S₄VW in P-3m1, As at the S position (As_S) (site 1 of 4), 1 out of 24 / r2SCAN+D3(BJ) (remark: doubtful: this method may have relaxed the cell to another structure than the given one) / DOS within ~0.4 eV of E<sub>F</sub>: 0.170 states/eV per atom / degree of spin polarisation around E<sub>F</sub>: -40.99 % / net spin magnetisation per cell: 6.712 Bohr magnetons / highest spin magnetic moment among all atomic sites: 1.044 Bohr magnetons
Zr4CN in I41md / r2SCAN / DOS within ~0.4 eV of E<sub>F</sub>: 0.554 states/eV per atom
B2 CuPd in Pm-3m / AM05 / DOS within ~0.4 eV of E<sub>F</sub>: 1.164 states/eV per atom
CdMgSSe in Cm, substitutional beryllium on the magnesium site (next to 1 S and 3 Se), site fraction 1/8 / r2SCAN / substitution energy E<sub>sub</sub>: 1.32 eV
yttrium iridium rhodium oxide (Y<sub>6</sub>IrRhO<sub>14</sub>) in C2 / SevenNet-l3i5 (machine-learned potential) / Voigt–Reuss–Hill shear modulus: 56.04 GPa / Young's modulus (Voigt–Reuss–Hill average): 148.1 GPa / frequency of the highest optical mode at Γ in the computed cell: 641.1 cm^-1 / enthalpy of mixing ΔH<sub>mix</sub> from the C2221 end members Y<sub>3</sub>IrO<sub>7</sub> and Y<sub>3</sub>RhO<sub>7</sub>: -9.398 meV atom⁻¹ / Poisson's ratio (Voigt–Reuss–Hill average): 0.321 / longitudinal wave speed c<sub>L</sub> in a polycrystal: 5.982 km/s
niobium vanadium oxide (NbVO<sub>5</sub>) in P2<sub>1</sub>/m, (010) face, 9.2 Å thick film / HISS / conduction band minimum below the vacuum level: 4.47 eV
potassium thorium gold telluride (K<sub>2</sub>ThAu<sub>2</sub>Te<sub>4</sub>) in C2/m / PET-OMat-S (machine-learned potential) / Voigt–Reuss–Hill shear modulus: 6.59 GPa / Young's modulus (Voigt–Reuss–Hill average): 17.43 GPa / Poisson's ratio (Voigt–Reuss–Hill average): 0.323 / longitudinal wave speed c<sub>L</sub> in a polycrystal: 2.000 km/s / isotropic aggregate V<sub>S</sub>: 1.023 km/s / Debye temperature Θ<sub>D</sub> from the average sound velocity: 103.7 K
Y2Zn2Al in P4/mbm, (100) surface, 13.8 Å film / rMS-RPBEl / workfunction: 2.73 eV
BaNiO₂, film, in (100) orientation,, ~14 Å thick / r2SCAN / ionization potential: 3.11 eV
magnesium pyrovanadate (Mg<sub>2</sub>V<sub>2</sub>O<sub>7</sub>) in C2/c, substitutional gold on the magnesium site, site fraction 1/8 / DD-r2SCANH (remark: doubtful) / calculated largest gap near E<sub>F</sub>: 3.582 eV
Ru-Al-Ga compound Ru<sub>12</sub>Al<sub>2</sub>Ga in I4/m / LDA / DOS within ~0.4 eV of E<sub>F</sub>: 1.180 states/eV per atom
Rb2TeO2F4, (110) film, about 10 Å thick ({10-10} on the underlying hexagonal axes), with K for the outermost Rb / HISS / calculated minimum direct band gap: 6.091 eV
Hf-Fe-Zn compound Hf<sub>4</sub>FeZn<sub>3</sub> in P4/mmm, neutral antisite iron on the hafnium sublattice (8-fold site), 32-atom supercell / PBEsol (remark: doubtful) / DOS within ~0.4 eV of E<sub>F</sub>: 0.623 states/eV per atom / net spin magnetisation per cell: 5.128 Bohr magnetons / highest spin magnetic moment among all atomic sites: 2.694 Bohr magnetons
RuSeTeZr<sub>6</sub> in P-6 / LDA / cell volume per atom: 19.9 Å^3/atom
Pb<sub>5</sub>S<sub>3</sub>Se<sub>2</sub>SnTe in Cm / PBEsol / median of the optical transition energies: 2.194 eV / enthalpy of mixing ΔH<sub>mix</sub> from the Cm end members SnPb<sub>5</sub>S<sub>3</sub>Te<sub>3</sub> and SnPb<sub>5</sub>S<sub>3</sub>Se<sub>3</sub>: 0.123 meV atom⁻¹ / direction-averaged hole mass m<sub>h</sub> (harmonic mean): 0.164 m₀
AlFe<sub>2</sub>GaRh<sub>2</sub>Ti<sub>2</sub> in P-4m2 / r2SCAN / calculated largest gap near E<sub>F</sub>: 0.212 eV / calculated HOMO-LUMO gap: 0.212 eV
cesium rubidium calcium arsenide (CsRbCa<sub>2</sub>As<sub>2</sub>) in P4mm / PBEsol / direction-averaged hole mass m<sub>h</sub> (harmonic mean): 0.793 m₀ / median of the optical transition energies: 3.663 eV
AsBr₂Ca₃Cl in P4/mmm, Se at the As position (Se_As), 1 out of 4 / r2SCAN+rVV10 / substitution energy E<sub>sub</sub>: -0.34 eV
CaMg5Cu2 in Immm / PBEsol / cell volume per atom: 21.2 Å^3/atom
magnesium zinc oxide (Mg<sub>3</sub>Zn<sub>4</sub>O<sub>7</sub>) in C2, substitutional fluorine on the oxygen site (site 3 of 4), site fraction 1/14 / r2SCAN / a-axis length: 10.22 Å / unit-cell edge length b: 4.597 Å / length of lattice vector c: 7.281 Å / average distance from the dopant site to its 4 nearest neighbors: 2.164 Å / volumetric strain based on volume per atom: 2.373 %
Hf2Co2Au in P4/mbm, (100) surface, 3.5 Å film / HSE06 / workfunction: 4.16 eV
Ba-Ca compound Ba<sub>3</sub>Ca in C2/m / PBEsol / DOS within ~0.4 eV of E<sub>F</sub>: 1.746 states/eV per atom
caesium hexafluorosilicate (Cs<sub>2</sub>SiF<sub>6</sub>) in Fm-3m / PBEsol / ε<sub>∞</sub> (isotropic average): 2.053 / zero-frequency electronic refractive index (directional average): 1.433 / signed birefringence (n<sub>ε</sub> − n<sub>ω</sub>): 0.000 [lab value: refractive index = 1.39 (at 589.3 nm)]
Nb-V-Mo compound NbV<sub>6</sub>Mo<sub>2</sub> in C2/m / PET-MAD-S 1.6 (machine-learned potential) / B<sub>0</sub>: 159 GPa
Mg<sub>5</sub>SSe<sub>3</sub>Te in Cm / HSE06 / average distance from Se to its 4 nearest neighbors: 2.579 Å / average distance from Te to its 4 nearest neighbors: 2.755 Å
Ge<sub>8</sub>Si<sub>3</sub>Sn<sub>3</sub> in Cm, substitutional gallium on the germanium site (site 5 of 8), site fraction 1/16 / HSE06 / DOS within ~0.4 eV of E<sub>F</sub>: 0.111 states/eV per atom
O<sub>6</sub>SbScZn<sub>2</sub> in R3, neutral zinc vacancy (site 2 of 2), 40-atom supercell / r2SCAN / average outward displacement of the defect's nearest neighbors: 0.175 Å / maximum host-atom displacement: 0.201 Å
La-Ni-Au compound La<sub>2</sub>Ni<sub>3</sub>Au<sub>4</sub> in Fmmm / r2SCAN / DOS within ~0.4 eV of E<sub>F</sub>: 0.528 states/eV per atom
barium vanadium fluoride (BaVF<sub>6</sub>) in R-3, (11-20) face, 7.4 Å thick film / r2SCAN / conduction band minimum below the vacuum level: 5.62 eV
Mo-Rh-Pt compound Mo<sub>2</sub>Rh<sub>2</sub>Pt<sub>5</sub> in C2/m / PET-MAD-S 1.6 (machine-learned potential) (remark: without LO-TO splitting) / top zone-centre optical mode: 194 cm^-1
C<sub>2</sub>HfN<sub>2</sub>Ti<sub>3</sub>(110) surface in P4mm, 4.4 Å thick film / HSE06 (remark: doubtful: it includes the strain energy of another functional's geometry) / surface energy γ: 1.62 J/m2
Ti-Mo compound Ti<sub>3</sub>Mo<sub>2</sub> in R-3m / EAM (force field) / wavenumber of the lowest-lying optical phonon at the Brillouin zone centre (negative if imaginary): 172.5 cm^-1